First-principles data

Q: What does DFT (PBEsol) give for Mn3Mo3Pt2 (P-6m2, No. 187)?
A: The density of states within about 0.4 eV of the Fermi energy is 0.897 states/eV per atom.

Q: What does DFT (PBEsol) give for Hf replacing Ti (Hf_Ti) in Ag3Ti (Pm-3m, No. 221) (doped with 25% hafnium) (remark: doubtful)?
A: The density of states within about 0.4 eV of the Fermi energy is 1.136 states/eV per atom and the total magnetic moment per cell is 6.564 μ_B.

Q: What does DFT (PBE) give for neutral interstitial H (H_i) in GeNbSi3Ti3 (Pm, No. 6) (calculated in a cell of 32 atoms)?
A: The density of states within about 0.4 eV of the Fermi energy is 0.539 states/eV per atom.

Experimentally, Cu (Fm-3m) has a plasma energy of 8.8 eV (Drude fit to optical data).
Q: What does optB88-vdW give for fcc copper?
A: The density of states within about 0.4 eV of the Fermi energy is 0.319 states/eV per atom, the direction-averaged ωp is 9.242 eV and the direction-averaged resistivity scaling figure of merit (ρ0λ) is 6.543 10⁻¹⁶ Ω m².

Task: estimate the revPBE result for In substituting for Mo in WMoC2 (P-3m1) (25% In).
Answer: density of states within about 0.4 eV of the Fermi energy 0.306 states/eV per atom

Task: estimate the DFT (PBE) result for As replacing Ge (As_Ge) in GeHf (P-3m1, No. 164) (doped with 12.5% arsenic).
Answer: density of states within about 0.4 eV of the Fermi energy 0.585 states/eV per atom

Task: estimate the DFT (LDA) result for Se2Te2TiZr (P2/m, No. 10) (biaxially strained by -0.8% in the ordered crystal's own (001) plane).
Answer: density of states within about 0.4 eV of the Fermi energy 0.358 states/eV per atom

Q: What does DFT (r2SCAN) give for a neutral Ag vacancy defect (Vac_Ag) in AgLaSb2 (P4/nmm, No. 129) (calculated in a cell of 32 atoms) (remark: doubtful)?
A: The density of states within about 0.4 eV of the Fermi energy is 0.337 states/eV per atom.

Q: What does r2SCAN+D3(BJ) give for a neutral Ge vacancy defect (Vac_Ge) (3-fold site) in C2Ge3S2 (P3, No. 143) (calculated in a cell of 28 atoms) (remark: doubtful: the cells may differ in a second way, such as a distortion that only some of them made, so their differences needn't come from the stated change)?
A: The density of states within about 0.4 eV of the Fermi energy is 0.009 states/eV per atom.

Task: estimate the WC result for Ni substituting for Cu (next to 2 Co and 10 Cu) in CoCu4 (C2/m) (12.5% Ni).
Answer: density of states within about 0.4 eV of the Fermi energy 0.790 states/eV per atom, DOS spin polarization near EF -52.42 %, total magnetic moment per cell 3.161 μ_B and highest spin magnetic moment among all atomic sites 1.469 μ_B

Q: What does optB86b-vdW give for P substituting for C (site 3 of 4) in Ta5NbC6 (P2/m) (8.33% P)?
A: The density of states within about 0.4 eV of the Fermi energy is 0.300 states/eV per atom.

Task: estimate the DFT (r2SCAN) result for Pt2Si (P-62m).
Answer: density of states within about 0.4 eV of the Fermi energy 0.207 states/eV per atom